crystal, symmetry, case, theory, remark, result, experiment
Mo3 N2, R-3c, -, HSE12, -, calculated band gap 0.00 eV, -
Ga1 In2 Se1 Te2, P-3m1, +1.5% biaxial strain parallel to (11-20), HSEsol, -, energy difference ΔE with respect to the unstrained lattice 2.899 meV per atom; mean in-plane stress σ_∥ (positive = tensile) 1.255 GPa, -
Al1 B2 Ga2 N5, Imm2, -, MS-PBEl, doubtful, harmonic mean of the directional hole effective masses 0.790 m_e, -
Br2 Cd1 I2 Pb1, C2/m, -, PET-OMat-S+D3(BJ) (machine-learned potential), without LO-TO splitting, highest optical phonon frequency at Γ 134 1/cm, -
sodium metaborate, Cmc2_1, uniaxial [010] strain of +3%, r²SCAN, -, volume 12.7 Å³/atom, unstrained NaBO2 (R-3c): volume 11.08 Å³/atom (diffraction)
Sn4PbGeSi2, Cm, +3% biaxial strain in the (001) plane, r²SCAN+SOC, -, volume 31.0 Å³/atom, -
silver indium selenide, R-3m, +0.75% biaxial strain parallel to (11-20), GGA-PBEsol, -, electronic DOS in a window of about ±0.2 eV centered on the Fermi energy 0.376 states/eV per atom; average electron speed at the Fermi level 4.605 10⁵ m/s; energy difference ΔE with respect to the unstrained lattice 0.756 meV per atom; mean in-plane stress σ_∥ (positive = tensile) 0.751 GPa, -
Co1 Fe1 Si1 Ti1, F-43m, -, HSE, doubtful, highest spin magnetic moment among all atomic sites 0.960 Bohr magnetons, -
LaAu2Si2, I4/mmm, -, r²SCAN, -, volume 19.6 Å³/atom, volume 19.15 Å³/atom (diffraction)
zinc-blende gallium nitride, -, +2.4% biaxial strain parallel to (110), r²SCAN, -, calculated minimum direct band gap 1.759 eV, "unstrained GaN (zincblende, F-43m): band gap 3.3 eV (0 K)"
Al1 Si1 Ta1, P3_212, -, GGA-PBEsol, -, volume 15.3 Å³/atom, -
Pd8Te, I4/mmm, -, GGA-PBEsol, -, bulk modulus K 187 GPa, -